formula; space group; case; functional; remark; result; measured
Sr2CoPd3Al4; P-4m2; -; DFT (LDA); -; total magnetic moment per atom 0.00 μB/atom; -
La3Cu2Sn4; C2/m; -; DFT (r2SCAN); -; "average DOS within approximately ±0.2 eV of the Fermi level 0.427 states/eV per atom; isotropic shear modulus μ (Hill approximation) 40.39 GPa; E_Hill 101.0 GPa; ν_VRH 0.250; polycrystalline longitudinal elastic wave velocity v_l 4.152 km s⁻¹; polycrystalline transverse sound velocity 2.397 km s⁻¹"; -
CaPb2S3; P-3m1; -; DFT (PBEsol); doubtful; ε_s 42.3; -
MgZnTiO4; Cm; -; DFT (r2SCAN); -; ΔE_f -2.71 eV/atom; -
Al4BSb5; I-4m2; -; DFT (PBEsol); -; ΔE_f 0.09 eV/atom; -
Rb2CsNbO4; I-42m; -; M06-SX; -; calculated minimum vertical band gap 5.029 eV; -
Sn3Ge2Si; P3m1; (0001)-plane biaxial strain: +1.5%, cell clamped out of plane; DFT (r2SCAN); -; "average DOS within approximately ±0.4 eV of the Fermi level 0.112 states/eV per atom; strain energy 4.674 meV atom⁻¹; mean in-plane normal stress in the tension-positive convention 1.818 GPa"; -
BaZrSn2O6; P4mm; -; DFT (PBEsol); -; atomic volume 14.2 Å3/atom; -
CsTlTcFCl5; P4mm; -; r²SCAN+SOC; -; ΔE_f -1.44 eV/atom; -
PbZn3Te4; R3m; -; DFT (PBEsol); -; calculated minimum vertical band gap 1.233 eV; -
FePd3; I4/mmm; -; DFT (r2SCAN); -; bulk elastic modulus 184 GPa; FePd3 (atomically ordered cubic (Cu3Au type), Pm-3m): bulk modulus 183 GPa (high-pressure powder neutron diffraction)
Re3Se2Te4; P-6m2; -; r²SCAN+rVV10; -; ΔE_f 0.10 eV/atom; -
In6AlAs2P5; Cm; -; SevenNet-0 (machine-learned potential); -; ΔE_f -0.27 eV/atom; -
Zr4Fe2Pt2SbAs3; C2; (100) in-plane biaxial strain of -1.5%; GLLB-SC; -; calculated minimum vertical band gap 1.653 eV; -
c-indium oxide; -; (111) in-plane biaxial strain of -0.75%; DFT (PBEsol); -; atomic volume 13.0 Å3/atom; unstrained In2O3 (Ia-3): volume 12.94 Å³/atom (diffraction)
Sc4ZrCd5; P4/mmm; -; M06-SX; -; average DOS within approximately ±0.2 eV of the Fermi level 0.380 states/eV per atom; -